{"formula": "PtB2O4", "sg": "C2/c", "xc": "vdW-DF2", "formation energy [eV/atom]": -1.8}
{"formula": "intermetallic TiIrHgAl", "sg": "F4̄3m, No. 216", "xc": "rVV10", "lowest optical phonon at the zone centre (negative if imaginary) [cm⁻¹]": 64.16}
{"formula": "cinnabar-type CdTe", "sg": "P3121", "observed": "CdTe (F-43m): volume 34.01 Å³/atom (diffraction)", "xc": "DFT-LDA", "volume [Å³/atom]": 29}
{"formula": "YNi₂GeAs", "sg": "I4mm, No. 107", "case": "lattice fixed to that of YNi₂GeP", "xc": "DFT (PBEsol)", "remark": "without LO-TO splitting", "highest zone-center phonon [cm-1]": 303}
{"formula": "Mg₂Ga₂S₃Te₂", "sg": "P3̄m1, No. 164", "case": "lattice fixed to that of Mg₂Al₂S₃Te₂", "xc": "HSE06+BSE", "refractive index at 589 nm with excitons": 2.995}
{"formula": "sodium tin fluoride (Na₂SnF₆)", "sg": "P3̄1m, No. 162", "xc": "r2SCAN meta-GGA", "lowest optical phonon at the zone centre (negative if imaginary) [cm⁻¹]": 72.66, "mean electronic relative permittivity": 1.957, "long-wavelength refractive index (mean over directions)": 1.399, "birefringence (extraordinary less ordinary index)": 0.002}
{"formula": "CsRbV2N4", "sg": "F-43m", "case": "+2% uniaxial strain along [110]", "xc": "r2SCAN meta-GGA", "lowest optical phonon at the zone centre (negative if imaginary) [cm⁻¹]": 66.13}
{"formula": "α-Ti", "sg": "P6₃/mmc, No. 194", "observed": "volume 17.64 Å³/atom (diffraction)", "xc": "optPBE-vdW", "volume [Å³/atom]": 17}
{"formula": "MgZnS2", "sg": "I-42d", "case": "at 1 GPa", "xc": "DD-r²SCANH", "theoretical smallest direct gap [eV]": 4.867}
{"formula": "intermetallic LaLu₂Cu", "sg": "P4mm, No. 99", "xc": "DFT-LDA", "volume [Å³/atom]": 24}
{"formula": "intermetallic SrAg₂Ga", "sg": "R3̄m, No. 166", "case": "uniaxial strain ∥ [11̄00]: +0.8%", "xc": "BLYP", "density of states within about 0.2 eV of the Fermi level [states/eV per atom]": 0.516, "mean Fermi velocity [10⁵ m/s]": 6.537}
{"formula": "HfSi₂C₃", "sg": "Pmm2, No. 25", "xc": "HSE06 hybrid DFT", "theoretical smallest direct gap [eV]": 1.946}
{"formula": "Ga₂SeTe₂", "sg": "Cc, No. 9", "case": "(010) biaxial strain, ε = -0.5%", "observed": "unstrained Ga2SeTe2 (defect zincblende, vacancies without long-range order, F-43m): band gap 1.27 eV (optical transmission and reflectance)", "xc": "HSE06 hybrid DFT", "theoretical band gap [eV]": 2.0}
{"formula": "silver copper thallium sulfide (AgCuTl₂S₄)", "sg": "I4̄2m, No. 121", "case": "(001) biaxial strain, ε = +1.2%", "xc": "PET-MAD-S 1.6 (machine-learned potential)", "lowest optical phonon at the zone centre (negative if imaginary) [cm⁻¹]": 46.30}
{"formula": "strontium calcium telluride (Sr₂CaTe₃)", "sg": "P3̄m1, No. 164", "xc": "HSE06 hybrid DFT", "volume [Å³/atom]": 36}
{"formula": "L21 TiCu₂Al", "xc": "PET-OMAD-S (machine-learned potential)", "formation energy [eV/atom]": -0.3}